Simulation summary

Formula; Symmetry; Case; Functional; Average volume per atom [Å³ per atom]; experiment
AuLi5Cl6; R3; +2.4% uniaxial strain along [0001]; PET-OMat-S (machine-learned potential); 22.0; -
ZnCd2S3; C2; +2% biaxial strain in the (001) plane; PET-OMat-S+D3(BJ) (machine-learned potential); 23.5; -
BePbSSe; P3m1; -; rev-vdW-DF2; 24.3; -
MoC; P3m1; -; PET-MAD-S 1.6 (machine-learned potential); 11.9; -
SnHfSrBaO6; F-43m; -; DFT-PBE; 14.3; -
Cd3MgZnSeTe4; C222; -; PET-OMat-S (machine-learned potential); 33.2; -
Au2PdIn; P4/mmm; -; PET-MAD-S 1.6 (machine-learned potential); 17.5; -
Ni2Hf2GeSi3; Pm; -; LAK; 15.6; -
SbAs; R3m; -; DFT-PBEsol; 24.9; SbAs (R-3m): volume 25.35 Å³/atom (diffraction)
ZnMnS2; Cm; -1% biaxial strain in the (010) plane; PET-OMat-S (machine-learned potential); 20.9; -
ZrGeTe; P4/nmm; -; PET-OMat-S (machine-learned potential); 21.9; volume 21.42 Å³/atom (diffraction)
CaZrO2I2; P4mm; at 2 GPa; PBE+D3(BJ); 20.9; -
Ga2YLaO6; P4/mmm; at 2 GPa; DFT-PBEsol; 11.1; -
alpha-ZrSi; Pnma; -; DFT (LDA); 16.9; volume 17.41 Å³/atom (diffraction)
PbSe2O5; P2_1/c; -1% uniaxial strain along [010]; DFT (r2SCAN); 15.9; unstrained PbSe2O5 (P21/c): volume 15.58 Å³/atom (295 K, diffraction)
TiZrCa2O6; P4/mmm; -; rigid-ion Morse (force field); 12.7; -
ilmenite-type SnMgO3; R-3; -; DFT-PBE; 11.7; -
CCTO (Ti4Cu3CaO12); -; +0.75% biaxial strain in the (001) plane; SevenNet-0 (machine-learned potential); 10.5; unstrained Ti4Cu3CaO12 (Im-3): volume 10.15 Å³/atom (diffraction)
NiCdIn8; C222; -; revPBE; 26.5; -
InB4As5; R3m; -; DFT (LDA); 16.1; -
MgZn3O4; Pm; -; DFT (r2SCAN); 11.9; -
ScGaO3; C2/m; -; DFT-PBE; 12.2; -
CoSbO4; I-4m2; +1.6% biaxial strain in the (100) plane; SevenNet-l3i5 (machine-learned potential); 12.6; -
rock-salt BaSe; Fm-3m; +3.6% uniaxial strain along [111]; AM05; 36.2; unstrained BaSe (Fm-3m): volume 35.94 Å³/atom (diffraction)